Simulation summary

[r2SCAN] Au1 In1 La1 (P-62m): dν/dP of the highest-wavenumber mode = 3.1 cm-1/GPa, Grüneisen parameter of the highest-frequency mode = 1.60, minimum mode Grüneisen parameter for frequencies at or above 50 cm-1 = 1.6, bulk modulus B = 77 GPa
[r2SCAN] LaV2Al20 (Fd-3m): dν/dP of the highest-wavenumber mode = 6.8 cm-1/GPa, Grüneisen parameter of the highest-frequency mode = 1.55, minimum mode Grüneisen parameter for frequencies at or above 50 cm-1 = 0.3, bulk modulus B = 98 GPa
[r2SCAN] C40 niobium disilicide: dν/dP of the highest-wavenumber mode = 3.2 cm-1/GPa, Grüneisen parameter of the highest-frequency mode = 1.46, minimum mode Grüneisen parameter for frequencies at or above 50 cm-1 = 0.4, bulk modulus B = 182 GPa [measured: bulk modulus = 191.5 GPa (single crystal, resonant ultrasound spectroscopy)]
[r2SCAN] Co3 Fe2 Ge1 (P-3m1): dν/dP of the highest-wavenumber mode = 1.9 cm-1/GPa, Grüneisen parameter of the highest-frequency mode = 1.30, minimum mode Grüneisen parameter for frequencies at or above 50 cm-1 = 1.2, bulk modulus B = 200 GPa